In the lab, Ba3O9SrTa2 (P63/mmc) shows a volume of 16.34 Å³/atom (diffraction). According to r2SCAN meta-GGA, Ba₃O₉SrTa₂ (space group #194) has a volume of 17 Å³/atom. According to r2SCAN+rVV10, CdInSbTe (space group #25) has a volume of 35 Å³/atom. According to GGA-PBEsol, MnIn17Al18P36 (space group Pm) has a volume of 23 Å³/atom. At the r2SCAN meta-GGA level, La₅Ru₂ (space group #15) shows a volume of 30 Å³/atom. According to r2SCAN+rVV10, N6S5 (space group C2/c) has a volume of 15 Å³/atom. According to r2SCAN meta-GGA, PrMg5 (space group P6/mmm) has a volume of 26 Å³/atom. In experiments on GaMo4Se8 (F-43m), the volume is 20.17 Å³/atom (diffraction). At the r2SCAN meta-GGA level, GaMo4Se8 (space group F-43m) shows a volume of 21 Å³/atom. At the r2SCAN meta-GGA level, Hf2Ta2C3 (space group C2/m) shows a volume of 13 Å³/atom. At the r2SCAN+rVV10 level, BeGa₃₂Sb₁₆Sn₈Te₈ (space group #1) (NSP calculation) shows a volume of 29 Å³/atom. According to r2SCAN+rVV10, AuIn₂Ni (space group #225) has a volume of 17 Å³/atom. At the r2SCAN meta-GGA level, Al₂MnRh (space group #139) shows a volume of 14 Å³/atom. According to r2SCAN meta-GGA, CaNi2Al3 (space group P6/mmm) has a volume of 16 Å³/atom.